DFT results

Calculations on NaSc2FeO6 (space group R-3) (on the lattice of NaLa2FeO6) with PBE0 yield a highest spin moment of any atom of 2.740 μB.
With rVV10, we obtain for Ga4Mn (space group Im-3m, cubic) a highest spin moment of any atom of 1.148 μB. As measured, it has an ordered moment of 0.8 μB (for Mn, at 1.5 K, by neutron powder diffraction, on a polycrystal).
With WC, we obtain for spinel Mn2TiO4 (space group Fd-3m) (remark: not the ground state) a highest spin moment of any atom of 4.394 μB. As measured, Mn2TiO4 (α, P4122) has an ordered moment of 4.9 μB (for Mn, Mn I site, neutron diffraction).
With r2SCAN, we obtain for Cr6O16SSr4 (space group C2, monoclinic) a highest spin moment of any atom of 2.770 μB.
Calculations on Na2O9RbV3 (space group P-1, triclinic) with PBE+U yield a highest spin moment of any atom of 0.000 μB.
Calculations on BaCoSnTe4 (space group I-4, tetragonal) with PBE yield a highest spin moment of any atom of 1.999 μB.
With PBE, we obtain for CdCe2PbPt2 (space group Cm, monoclinic) a highest spin moment of any atom of 0.651 μB.
Calculations on Mn2SeTe (space group P-6m2, hexagonal) with PBEsol yield a highest spin moment of any atom of 3.880 μB.
With PBE, we obtain for Ag2GeMnSe4 (space group I-42m, tetragonal) (on the lattice of Ag2MnGeTe4) a highest spin moment of any atom of 4.689 μB.
Calculations on CoRuSi2 (space group P21, monoclinic) (-3% biaxial strain in the (001) plane) with r2SCAN yield a highest spin moment of any atom of 0.929 μB.
With r2SCAN, we obtain for BiMnO2F2 (space group C2/c) a highest spin moment of any atom of 3.770 μB.
With PBE+U, we obtain for Ca5Mn4O12 (space group P-62m) a highest spin moment of any atom of 4.530 μB.
Calculations on Cl6Cs2Ru (space group Fm-3m, cubic) with TPSS yield a highest spin moment of any atom of 1.283 μB.
With LDA, we obtain for KMnBi (space group P4/nmm) a highest spin moment of any atom of 3.650 μB. In the lab, it shows an ordered moment of 4.5 μB (for Mn, give or take 0.1, at 8.5 K, by neutron diffraction, on a powder).
Calculations on perovskite F3MnRb with PBE yield a highest spin moment of any atom of 4.331 μB.
Calculations on BCoO4Pb (space group Pnma, orthorhombic) with r2SCAN yield a highest spin moment of any atom of 0.000 μB.